Calculated properties

In3BiSe6 [No. 11], substitutional tin impurity at the indium site (site 2 of 3), on 1 of 12 sublattice sites / hybrid DFT (HSE06) (remark: doubtful: it includes the strain energy of another functional's geometry) / substitution energy: 1.02 eV
Ti3Se [No. 1], substitutional tellurium impurity at the selenium site, on 1 of 8 sublattice sites / DFT (PBEsol) (remark: doubtful: it relaxed to a cell whose proportions differ from the given one's by over 8%) / substitution energy: 1.32 eV
GeO2 [No. 12] / SCAN+rVV10 / calculated smallest direct gap: 3.059 eV; vs experimental value: GeO2 (rutile, P42/mnm): band gap 4.68 eV
Zr2Lu2O7 [No. 12], (110) surface plane, film 10.9 angstroms in thickness / DFT (r2SCAN) / ionization energy: 6.82 eV
CuNaBrI [No. 156], (11-20) surface plane, film 10.8 angstroms in thickness / DFT (PBEsol) / calculated band gap: 1.83 eV
SrAs2Se2S2 [No. 1] / DFT (PBEsol) / formation energy: -0.65 eV per atom
CuO [Fm-3m] / DFT (r2SCAN) / volume: 9.2 Å³ per atom; vs experimental value: CuO (C2/c): volume 10.11 Å³/atom (diffraction)
CrRbSe2 [No. 164], (11-20) surface plane, film 7.6 angstroms in thickness / HSEsol / ionization energy: 3.97 eV
Zn6S2TeSe3 [No. 1] / DFT (PBEsol) / volume: 22.0 Å³ per atom
cubic NbBaO3 / rMS-RPBEl (remark: doubtful) / density of states within about 0.4 eV of the Fermi level: 0.287 states/eV per atom
HfPb2Ba4O8 [No. 139] / hybrid DFT (HSE06) (remark: doubtful: the cell and its end members may not have kept one structure) / energy of mixing from Ba6HfO8 and Pb6HfO8 in the Fm-3m structure: -16.06 meV/atom
NiPt5Ge3 [No. 38], (010) surface plane, film 5.8 angstroms in thickness / hybrid DFT (HSE06) / calculated band gap: 0.00 eV
La2Rh3CuAl4 [P-4m2] / hybrid DFT (HSE06) / density of states within about 0.4 eV of the Fermi level: 0.589 states/eV per atom
MoV [No. 59] / vdW-DF3-opt1 (remark: doubtful: it includes the strain energy of another functional's geometry) / formation energy: -0.10 eV per atom
Y2MgS3, (100) slab, ~8 Å slab cut parallel to {110} of the cubic parent structure, with Sc occupying the outermost Y sites / DFT (PBEsol) / mean distance to the nearest neighbour: 2.538 Å / height between the outermost atoms: 5.839 Å / distance from a replaced site to the nearest atom of the rest of the film: 2.461 Å
CsNa2F3 [Immm], (010) surface, 6.9 Å film / DFT-LDA (remark: doubtful: it includes the strain energy of another functional's geometry) / surface energy: 0.46 J/m²